Calculated properties

According to r²SCAN, BaSrSb in I4/mmm, No. 139 has a volume of 41.1 Å3/atom.
According to r²SCAN, Cs₃CaCl₅ in I4/mcm, No. 140 has a volume of 37.5 Å3/atom.
According to r²SCAN+rVV10, PbHfO₄ in Pc, No. 7 has a volume of 12.3 Å3/atom.
At the r²SCAN+rVV10 level, AcSBr in R3̄m, No. 166 shows a volume of 31.6 Å3/atom.
At the r²SCAN+rVV10 level, Y₂Se₃ in Fddd, No. 70 shows a volume of 28.6 Å3/atom.
At the r²SCAN level, B4 MgS shows a volume of 22.7 Å3/atom. In experiments on MgS (Fm-3m), the volume is 17.61 Å³/atom (diffraction).
According to r²SCAN, Li5O2F in Imm2 has a volume of 8.9 Å3/atom.
At the PBEsol level, Co₅Ni₃Si₄ in Pm, No. 6 shows a volume of 10.4 Å3/atom.
According to r²SCAN, LaPtAl₂ in Cmcm, No. 63 has a volume of 21.4 Å3/atom.
According to r²SCAN, CaRhSi in Pnma, No. 62 has a volume of 17.9 Å3/atom.
According to r²SCAN, SrCdAs2O7 in P-1 has a volume of 13.7 Å3/atom.
At the PBE level, Co₃Si in Pm3̄m, No. 221 shows a volume of 10.5 Å3/atom.